Simulation summary

We ran DFT (LDA) on BiSb3Se6 (Cm) and found that its V/N is 26.7 Å³ per atom.

We ran DFT-r2SCAN on SrCaRu2SiGe (P4mm) and found that its V/N is 21.6 Å³ per atom.

When Al3BP3Sb (Amm2) is calculated with PET-MAD-S 1.6 (machine-learned potential), the V/N is 20.0 Å³ per atom.

We ran r2SCAN+D3(BJ) on SiC (Cmmm) (at 2 GPa) and found that its V/N is 14.1 Å³ per atom. In experiments on SiC (R3m) at ambient pressure, the volume is 10.33 Å³/atom (diffraction).

We ran DFT-r2SCAN on NbNi4Ga (C2/m) (+2% biaxial strain in the (010) plane) and found that its V/N is 12.3 Å³ per atom.

When Al8P5Sb3 (Pm) is calculated with DFT-PBEsol, the V/N is 23.3 Å³ per atom.

When InAl3N4 (Amm2) is calculated with DFT-PBEsol, the V/N is 11.6 Å³ per atom.

We ran DFT-HSE06 on Sr3AuN (Pm-3m) and found that its V/N is 27.8 Å³ per atom.

When SbCrF6 (R-3) is calculated with DFT-HSE06 (remark: doubtful: it relaxed to a cell whose proportions differ from the given one's by over 8%), the V/N is 16.4 Å³ per atom.

When Cu2GeTe3 (copper germanium telluride) (Imm2) (-1.5% uniaxial strain along [001]) is calculated with PET-OMat-S (machine-learned potential), the V/N is 27.4 Å³ per atom.

We ran PET-OMAD-S+D3(BJ) (machine-learned potential) on SrO2 (strontium dioxide) (C2/c) and found that its V/N is 14.3 Å³ per atom. In experiments on SrO2 (I4/mmm), the volume is 13.76 Å³/atom (diffraction).

We ran DFT-PBEsol on LiMgPtBi (F-43m) and found that its V/N is 18.2 Å³ per atom.

We ran PET-MAD-S 1.6 (machine-learned potential) on CsRb2BiF6 (R3) and found that its V/N is 23.4 Å³ per atom.

We ran DFT-PBEsol on MgNi2Al (P4/mmm) and found that its V/N is 12.7 Å³ per atom.

When PdPt2TeS4Se (P1) is calculated with r2SCAN+D3(BJ), the V/N is 19.6 Å³ per atom.

When TaPt (Cmcm) (+1.5% biaxial strain in the (010) plane) is calculated with EAM (force field), the V/N is 17.3 Å³ per atom.

When Mn5Hg2S6Se (Imm2) is calculated with PET-OMat-S (machine-learned potential) (remark: not the ground state), the V/N is 24.2 Å³ per atom.

We ran DFT (LDA) on Cs2LaLuS4 (P-3m1) and found that its V/N is 28.1 Å³ per atom.

We ran optB88-vdW on HfTeH2 (R-3m) and found that its V/N is 14.8 Å³ per atom.

When BeCuAgSiS4 (I-4) is calculated with BEEF-vdW, the V/N is 18.5 Å³ per atom.

When AlPd3 (Pm-3m) is calculated with DFT-PBEsol, the V/N is 14.3 Å³ per atom.

When Hg3ZnTe4 (Amm2) (at 2 GPa) is calculated with vdW-DF3-opt2, the V/N is 32.5 Å³ per atom.

We ran PET-MAD-S 1.6 (machine-learned potential) on SrGe2Bi (P4/mmm) and found that its V/N is 25.5 Å³ per atom.

We ran PET-OMAD-S (machine-learned potential) on Hf3MoN4 (Pmm2) and found that its V/N is 10.9 Å³ per atom.

When L10 NiFe (+1.5% biaxial strain in the (110) plane) is calculated with SevenNet-l3i5 (machine-learned potential), the V/N is 11.3 Å³ per atom. As measured, unstrained NiFe (P4/mmm) has a volume of 11.49 Å³/atom (diffraction).

When Ge (P42/mnm) is calculated with Tersoff (force field), the V/N is 26.3 Å³ per atom. Measurements on Ge (Fd-3m) find a volume of 22.64 Å³/atom (298 K, diffraction).

When CaAuAs (Amm2) is calculated with HISS, the V/N is 22.8 Å³ per atom.

When NaLiTlSb (R3m) is calculated with PET-OMat-S (machine-learned potential), the V/N is 28.9 Å³ per atom.

We ran DFT (LDA) on Cd2Hg2Se3Te (Pm) and found that its V/N is 29.3 Å³ per atom.

When Fe2Rh4SnPb (Cmmm) is calculated with PET-OMat-S (machine-learned potential), the V/N is 15.6 Å³ per atom.

When BaSr2MgAg2 (I4mm) is calculated with DFT-r2SCAN, the V/N is 33.5 Å³ per atom.

We ran DFT-r2SCAN on CuGaBr4 (C2) and found that its V/N is 29.8 Å³ per atom.